DFT results

triclinic O25 Pb7 Si6 Th3 (space group P1)
functional: r2SCAN
cell volume per atom: 14.8 Å3/atom

tetragonal Os1 S2 Ta2 (space group I4/mmm)
functional: r²SCAN+rVV10
cell volume per atom: 16.6 Å3/atom

rhombohedral Ca3 Li2 (space group R-3m)
functional: PBE+D3
cell volume per atom: 31.9 Å3/atom

KNiBr3 (space group Pnma)
functional: r²SCAN+rVV10
cell volume per atom: 25.7 Å3/atom

orthorhombic Cs1 K1 O14 Si4 U2 (space group Amm2)
functional: r2SCAN
cell volume per atom: 16.7 Å3/atom

LiSc2Mg2Ti2C (space group R-3m)
functional: r2SCAN
cell volume per atom: 19.1 Å3/atom

cubic Ir1 Lu1 Sn1 (space group F-43m)
functional: r2SCAN
cell volume per atom: 22.6 Å3/atom

orthorhombic Al2 Ca3 Ge2 (space group Immm)
functional: r2SCAN
cell volume per atom: 24.8 Å3/atom

Ti3Ni2Si (space group Fd-3m)
functional: r2SCAN
cell volume per atom: 13.7 Å3/atom

tetragonal Ag1 Al1 La2 (space group P4/mmm)
functional: r2SCAN
cell volume per atom: 27.6 Å3/atom

tetragonal CaAl2S4 (calcium thioaluminate) (space group I-4)
functional: PBE
cell volume per atom: 23.8 Å3/atom

α-manganese(II) sulfate
functional: r²SCAN+rVV10
cell volume per atom: 11.8 Å3/atom
lab value: volume 12.09 Å³/atom (diffraction)

rhombohedral Li2 Mn1 O6 Re1 (space group R3)
functional: r2SCAN
cell volume per atom: 9.6 Å3/atom

Li2Gd2InSn (space group P-6m2)
functional: r2SCAN
cell volume per atom: 24.2 Å3/atom

rhombohedral Br3 Sn1 Tl1 (space group R3)
functional: r²SCAN+rVV10
cell volume per atom: 38.7 Å3/atom

tetragonal Sc1 Zn12 (space group I4/mmm)
functional: PBE
cell volume per atom: 15.4 Å3/atom
lab value: volume 15.36 Å³/atom (diffraction)

orthorhombic Ba1 Cu1 Te3 Y1 (space group Cmcm)
functional: HSEsol
cell volume per atom: 30.3 Å3/atom
lab value: volume 30.44 Å³/atom (diffraction)

hexagonal Mo2 N1 Zn1 (space group P6_3mc)
functional: r2SCAN
cell volume per atom: 12.6 Å3/atom

Cs2PbCrCl6 (space group C2/c)
functional: r²SCAN+U+rVV10
cell volume per atom: 30.3 Å3/atom

CdI2-type titanium dibromide (space group P-3m1)
functional: rev-vdW-DF2
cell volume per atom: 24.4 Å3/atom

Ni2MnF6 (space group P42/mnm)
functional: PBEsol
cell volume per atom: 11.5 Å3/atom

monoclinic Al2 B3 Cu5 S10 (space group C2)
functional: PBE
cell volume per atom: 16.0 Å3/atom

trigonal As2 Te3 Y4 (space group P-3m1)
functional: r²SCAN+rVV10
cell volume per atom: 29.7 Å3/atom

Cs2GeI4 (space group Fmm2)
functional: r²SCAN+rVV10
cell volume per atom: 46.2 Å3/atom

cubic Fe1 Os4 Ti3 (space group Im-3m)
functional: r2SCAN
cell volume per atom: 14.2 Å3/atom

tetragonal Cl6 Rb2 V1 (space group I4/mmm)
functional: r²SCAN+U+rVV10
cell volume per atom: 26.1 Å3/atom

Tl2Au4Se3 (space group Pmmn)
functional: PBE
cell volume per atom: 27.5 Å3/atom

tetragonal Cu5 Fe1 S4 (space group P-42m)
functional: r2SCAN
cell volume per atom: 15.8 Å3/atom

CuGaBr4 (space group P-42c)
functional: r2SCAN
cell volume per atom: 29.6 Å3/atom

orthorhombic Co2 Y1 (space group Cmcm)
functional: PBE
cell volume per atom: 16.5 Å3/atom
lab value: Co2 Y1 (Fd-3m): volume 15.65 Å³/atom (diffraction)

orthorhombic I5 In1 Si1 (space group Cmme)
functional: r²SCAN+rVV10
cell volume per atom: 46.0 Å3/atom

tetragonal Be1 K2 O8 S2 (space group P-4)
functional: HSE06
cell volume per atom: 15.1 Å3/atom